Simulation summary

Calculations on the (010) surface of thenardite (Na2SO4) (Fddd) (ending in 2 O over Na) with r²SCAN yield an outer atoms move out from slab middle (O) of 0.01 Å.
Calculations on a (10-10)-oriented surface of Gd3CdAlS7 (P6_3) (outermost layer a half-occupied layer of Cd, subsurface S) with r²SCAN yield an empty surface states below conduction bottom of 0.13 eV and a tensile surface stress averaged over directions of 0.1 N/m.
With r2SCAN with HSE06 band edges, we obtain for V_Mg in Mg3WN4 (Pmn2_1) (Wyckoff position 2a (0, 0.16, 0)) an emission width at 300 K (electron capture at charge -1) of 0.45 eV.
With HSE06, we obtain for S_Cd in ordered Cd0.5Zn0.5S (Pmc2_1) a transition level above valence band (+1/0) of 0.68 eV, a transition level below conduction band (+1/0) of 1.94 eV, a transition level above valence band (0/-2) of 1.91 eV and a transition level below conduction band (0/-2) of 0.70 eV.
With r2SCAN with HSE06 band edges, we obtain for Mg on Ru's site in LiMg2RuH7 (P63/mmc) a zero phonon line (electron capture at charge +1) of 2.28 eV, a relaxation energy (electron capture at charge +1) of 1.54 eV, a mean phonon energy (electron capture at charge +1) of 103 meV and a classical barrier to nonradiative capture (electron capture at charge +1) of 0.09 eV.
Calculations on As on Sn's site in half-Heusler ZrNiSn (F-43m) (in the growth that favours it most) with r2SCAN with HSE06 band edges (remark: further charges may be stable) yield a formation energy with Fermi level at valence band top (charge +1) of -0.35 eV and a formation energy with Fermi level at valence band top (charge 0) of 0.22 eV.
With r²SCAN, we obtain for NiTi3S6 (R-3) a volume of 17.2 Å³/atom. Experimentally, it has a volume of 16.95 Å³/atom (diffraction).
Calculations on a (010)-oriented surface of gamma-SeO2 (Pmc2_1) (outermost layer O, subsurface SeO (out of SeO3), 2 O (out of SeO3), Se, O, Se, 2 O and SeO) with r2SCAN+rVV10 yield an outer atoms move out from slab middle (O) of 0.02 Å.
Calculations on Rh_Si in Si2ON2 (Cmc2_1) with DD-RSH-CAM yield a transition level above valence band (+3/+1) of 0.38 eV, a transition level below conduction band (+3/+1) of 7.75 eV, a transition level above valence band (+1/0) of 1.86 eV, a transition level below conduction band (+1/0) of 6.27 eV, a transition level above valence band (0/-1) of 3.42 eV and a transition level below conduction band (0/-1) of 4.71 eV.
With r2SCAN with HSE06 band edges, we obtain for N_Se in CaGa2Se4 (Fddd) (32h position, fractional coordinates 0.0, 0.09, 0.25, optimal growth conditions for forming this defect) (remark: further charges may be stable) a formation energy with Fermi level in mid gap of 2.16 eV.
With r2SCAN with HSE06 band edges, we obtain for Ti_Al in ABW-type RbAlSiO4 a transition level above valence band (+1/0) of 4.52 eV and a transition level below conduction band (+1/0) of 1.73 eV.
With r2SCAN with HSE06 band edges, we obtain for interstitial As in LiAsF6 (R-3) (in the growth that favours it most) (remark: further charges may be stable) a formation energy with Fermi level in mid gap of 1.53 eV.
With r²SCAN, we obtain for a (10-10)-oriented surface of MgNi6Si6 (P6/mmm) (outermost layer 2 Si, subsurface 4 Ni) a work function of 4.65 eV.
With HSE06, we obtain for a (331)-oriented surface of Cs2IrCl6 (Fm-3m) (outermost layer 2 Cl, subsurface CsCl, from the bulk band edges) an ionization energy of 7.11 eV.
With HSE06, we obtain for Ta_Ga in ZnInGaO4 (R3m) (remark: further charges may be stable) a transition level above valence band (+2/+1) of 2.92 eV, a transition level below conduction band (+2/+1) of 0.11 eV, a transition level above valence band (+1/0) of 3.00 eV and a transition level below conduction band (+1/0) of 0.03 eV.
With r²SCAN, we obtain for the (100) surface of HoPdAs (Pnma) (ending in Ho over Pd) a work function of 2.65 eV.
Calculations on a (112)-oriented surface of Cu4TiSe4 (I-42m) (outermost layer 4 Cu, subsurface 4 Se, from the bulk band edges) with HSE06 yield an electron affinity of 3.72 eV.
With r²SCAN, we obtain for a (001)-oriented surface of Mo2Cr3C2 (C2/m) (outermost layer a half-occupied layer of Cr, subsurface Mo) a surface energy of 2.85 J/m2.
Calculations on V_Zn in Li3Zn2SbO6 (C2/m) with HSE06 (remark: further charges may be stable) yield a transition level above valence band (+2/-2) of 0.80 eV and a transition level below conduction band (+2/-2) of 3.75 eV.
Calculations on a (0001)-oriented surface of InN (outermost layer In, subsurface N) with r²SCAN yield a work function of 3.59 eV.
With r²SCAN, we obtain for the (F_O–Mg_Si) defect complex in alpha-quartz SiO2 a lowest energy found relative to the nearest pair (charge -1, 3.53 Å apart) of 2.16 eV and a lowest energy found relative to the nearest pair (charge -1, 3.62 Å apart) of 2.60 eV.
Calculations on a (101)-oriented surface of TiPd6In (P4/mmm) (outermost layer 1.5 Pd (out of 2 Pd), subsurface TiPd and, on the other side, outermost layer 0.5 Pd (out of 2 Pd), subsurface PdIn, 2 Pd and TiPd) with r²SCAN yield a mean surface energy of 1.83 J/m² and a mean tensile surface stress averaged over directions of 1.5 N/m.
Calculations on the (100) surface of PdAuZn2 (P4/mmm) (ending in half a plane of Zn over PdAu) with r²SCAN yield a surface energy of 1.31 J/m2.
With r²SCAN, we obtain for a (11-20)-oriented surface of Ba2Mg12Sn7 (P-3) (outermost layer a half-occupied layer of Ba2Sn, subsurface Mg) a tensile surface stress averaged over directions of 0.5 N/m.
Calculations on O_S in MgPSeS2 (C2/m) (at the allowed chemical potentials that minimize its formation energy) with r2SCAN+rVV10 with HSE06 band edges (remark: further charges may be stable) yield a formation energy with Fermi level at valence band top (charge 0) of 0.78 eV.
With HSE06, we obtain for the (N_O–V_O) defect complex in MgO a binding energy (positive if they attract) (N_O(0) + v_O(+2) → N_O–v_O(+2)) of 0.27 eV, a binding energy (positive if they attract) (N_O(-1) + v_O(+2) → N_O–v_O(+1)) of 1.21 eV, a binding energy (positive if they attract) (N_O(-1) + v_O(+1) → N_O–v_O(0)) of 0.61 eV and a binding energy (positive if they attract) (N_O(-1) + v_O(0) → N_O–v_O(-1)) of 0.06 eV.
Calculations on a (201)-oriented surface of In2GeS4 (C2/m) (outermost layer S, subsurface S and In, from the bulk band edges) with HSE06 yield an ionization energy of 5.43 eV.
With r2SCAN+rVV10 with HSE06 band edges, we obtain for V_Cs in anti-CdCl2-type Cs2O (R-3m) (at the allowed chemical potentials that minimize its formation energy) a formation energy with Fermi level in mid gap of 1.01 eV.
Calculations on Eu_Ca in clinopyroxene CaMgGe2O6 (at the allowed chemical potentials that minimize its formation energy) with r2SCAN with HSE06 band edges yield a formation energy with Fermi level at valence band top (charge +1) of -3.15 eV, a formation energy with Fermi level at valence band top (charge 0) of 0.09 eV and a formation energy with Fermi level at valence band top (charge -1) of 5.53 eV.
Calculations on the (110) surface of Ag2MgSiS4 (I-4) (ending in half a plane of AgMg over S) with r²SCAN yield a surface energy of 0.62 J/m2.
With r2SCAN with HSE06 band edges, we obtain for F on S's site in Sm2Ti2O5S2 (I4/mmm) (in the growth that favours it most) a formation energy with Fermi level at valence band top (charge +1) of -1.56 eV and a formation energy with Fermi level at valence band top (charge 0) of 0.41 eV.
With HSE06, we obtain for a (110)-oriented surface of CuInTeS (Cc) (outermost layer Cu, subsurface S, from the bulk band edges) an electron affinity of 4.67 eV.